Calculated properties

rev-vdW-DF2 predicts that a sheet of 2H-SnS2 [P-3m1] (1 layer) has a formation energy of -0.44 eV atom⁻¹.
DFT-LDA predicts that K4CdAsP [R3m] (remark: doubtful: it includes the strain energy of another functional's geometry) has a formation energy of -0.39 eV atom⁻¹.
DFT-LDA gives CrTaSe4 [Pmn21] (remark: doubtful: it includes the strain energy of another functional's geometry) a formation energy of -0.58 eV atom⁻¹.
PET-OMat-S (machine-learned potential) predicts that PtNi3GeSi3 [Pm] has a formation energy of -0.47 eV atom⁻¹.
GGA-PBE predicts that Sr2Bi [I4/mmm] (remark: doubtful: it includes the strain energy of another functional's geometry) has a formation energy of -0.76 eV atom⁻¹.
Experiment gives CaF2 (Fm-3m) a formation enthalpy of -1228 kJ/mol (298 K). GGA-PBEsol gives cubic calcium fluoride a formation energy of -3.94 eV atom⁻¹.
r²SCAN+rVV10 gives B6P5As [Cm] (remark: doubtful: it includes the strain energy of another functional's geometry) a formation energy of -0.43 eV atom⁻¹.
WC gives InGa5As3Sb3 [Cm] a formation energy of -0.19 eV atom⁻¹.
PBE+D3(BJ) predicts that a 2D slab of titanium trisulfide [P21/m] (1 layer) has a formation energy of -1.08 eV atom⁻¹.
SevenNet-l3i5 (machine-learned potential) predicts that ordered Sn0.5Ge0.5O2 [C2] has a formation energy of -1.44 eV atom⁻¹.
MACE-MPA-0 (machine-learned potential) predicts that InGaScAlO6 [R3] has a formation energy of -2.59 eV atom⁻¹.
revPBE gives YScSi3N4O3 [Cmm2] (remark: doubtful: it includes the strain energy of another functional's geometry) a formation energy of -1.85 eV atom⁻¹.
GGA-PBEsol predicts that Na2MnTa3O8 [R3m] has a formation energy of -2.28 eV atom⁻¹.
GGA-PBE predicts that ordered Sc0.5Al0.5N [C2/m] has a formation energy of -1.45 eV atom⁻¹.
In the lab, InSe (R3m) shows a formation enthalpy of -118 kJ/mol (at 298 K). PBE+D3(BJ) gives indium monoselenide [R3m] a formation energy of -0.49 eV atom⁻¹.
r²SCAN+rVV10 predicts that Sn2Pb5GeTe2Se6 [Cm] (remark: doubtful: it includes the strain energy of another functional's geometry) has a formation energy of -0.46 eV atom⁻¹.